S3 Ta1 Te1 Ti1 [P3m1, #156], at 0.5 GPa by PBE+D3(BJ) -> calculated energy band gap 0.00 eV
Mo1 S1 Se1 [P6₃mc, #186] by TPSS -> calculated energy band gap 0.66 eV; vs observed: Mo1 S1 Se1 (P3m1): optical gap = 1.68 eV (film, 1 layer, photoluminescence)
NbPt3S6Se2 [P2/m], -1% biaxial strain in the (100) plane by PBE+D3(BJ) -> calculated energy band gap 0.00 eV
silicon monophosphide (SiP), sheet, -1% biaxial strain in its plane by HSE06@PBE -> calculated energy band gap 2.64 eV
Ruddlesden-Popper Ba₃Zr₂S₇ [I4/mmm, #139], -2.4% biaxial strain in the (001) plane, other dimensions held by PBEsol -> calculated energy band gap 0.41 eV; vs observed: unstrained Ba3Zr2S7 (P42/mnm): band gap = 1.28 eV (single crystal, 295 K, photoluminescence peak)
Ge3 N8 Si2 Sn1 [Pm, #6] by SCAN -> calculated energy band gap 2.61 eV
Mn2Ni4PbGa [R-3m] by PBEsol -> calculated energy band gap 0.00 eV
ordered Hf₀.₂₅Zr₀.₇₅Si [Pmm2, #25], on the lattice of HfTi3Si4 by PBEsol -> calculated energy band gap 0.00 eV
vacancy-ordered double perovskite cesium hexaiodoplatinate(IV), +2.4% biaxial strain in the (111) plane by HSE06@PBE -> calculated energy band gap 1.35 eV; vs observed: unstrained Cs2PtI6 (Fm-3m): band gap = 1.3 eV (powder, experimental gap)
tetragonal hafnium(IV) oxide, +1% biaxial strain in the (001) plane by LDA -> calculated energy band gap 4.34 eV; vs observed: unstrained HfO2 (P21/c): band gap = 5.9 eV
S3 Sb4 Se1 Te2, sheet, +2.4% uniaxial strain in its plane, at right angles to a shortest lattice vector, other dimensions held by HSE06@PBE -> calculated energy band gap 0.98 eV
elemental sulfur (S) [Cmmm, #65] by PBE -> calculated energy band gap 0.00 eV; vs observed: S (Fddd): band gap = 2.6 eV (300 K)
ordered Mo₀.₂₅W₀.₇₅Te₂ [Imm2, #44], -2.25% uniaxial strain along [001] by r2SCAN -> calculated energy band gap 0.82 eV
ordered CdSe₀.₅Te₀.₅ [P4̄m2, #115] by HSE06@PBE -> calculated energy band gap 1.24 eV
Pt1 S2 Se2 Sn1 [P3m1, #156], +3.38% shear strain between [11-20] and [0001] by PBE -> calculated energy band gap 0.00 eV
ordered GeS₁.₇₅Se₀.₂₅ [R3m, #160] by PBE (remark: doubtful: the gap is so narrow that the bands may be crossed or inverted) -> calculated energy band gap 0.12 eV